Calculated properties

r²SCAN gives a (100)-oriented Ca4 Cu1 surface (No. 12) a surface energy γ of 0.46 J m⁻².
perturbation theory (r2SCAN) predicts that Mg1 S1 Te1 Zn1 (No. 160) has an electronic contribution to the dielectric constant as entered in AMSET of 5.6.
r2SCAN+rVV10 gives the (0001) surface of TlLaI (R-3m) a surface energy γ of 0.10 J m⁻².
r²SCAN predicts that HfMoN (P4/nmm) has a r2SCAN square-wire resistivity ρ (w = 8 nm, T = 300 K) of 33.0 μΩ-cm.
r²SCAN predicts that Co1 K1 O2 (No. 129) (remark: the magnetic order is undecided) has a largest atomic magnetic moment of 2.61 μB and a spontaneous magnetization of 0.00 T.
Ziman's formula (on r2SCAN's electron-phonon coupling, with PBEsol's spin-orbit correction) gives B4 Mo1 Ti3 W2 (No. 38) (spin-orbit: if heavy) a phonon-limited (1/ρ)(dρ/dT) at T = 300 K of 0.454 % per K.
r2SCAN+U gives rock salt MnO a largest atomic magnetic moment of 4.25 μB, a spontaneous magnetization of 0.00 T and an energy of the lowest non-ferromagnetic order relative to the ferromagnetic state of -71 meV per magnetic atom. In the lab, it shows an ordered moment of 4.79 μB (for Mn).
r2SCAN+U predicts that Ba1 F6 Ni2 (No. 62) has a formation enthalpy of -2.93 eV/atom.
r²SCAN predicts that a (010)-oriented C1 Ga3 N3 Si1 surface (No. 6) has a surface energy γ of 2.21 J m⁻².
r²SCAN gives Al1 Ga1 O3 (No. 148) a formation enthalpy of -2.68 eV/atom.
r2SCANh predicts that B1 SrO has a static εr of 16.3. When SrO (Fm-3m) is measured, the static permittivity is 13.3 (273 K, dielectric measurement at 2 MHz).
r2SCAN+rVV10 predicts that O1 Sb3 Te3 (No. 176) has a crystal density of 6.00 g/cc, an energy above the lowest-energy combination of other phases of 150 meV atom⁻¹, a crystal binding energy relative to isolated atoms of 2.94 eV/atom and an electronic DOS g(EF) of 0.22 per eV per atom.